At the vdW-DF-cx level, Ti$_2$CS (space group P6$_3$/mmc) shows a bulk modulus of 193 GPa. In the lab, Ti2CS (P63/mmc) shows a bulk modulus of 191 GPa (powder, synchrotron X-ray diffraction in a diamond anvil cell to 47 GPa).

At the HSE level, YB6 (space group Pm-3m) shows a bulk modulus of 181 GPa. In experiments on it, the bulk modulus is 165.9 GPa (cubic CaB6-type, 300 K, synchrotron X-ray diffraction in diamond anvil cell).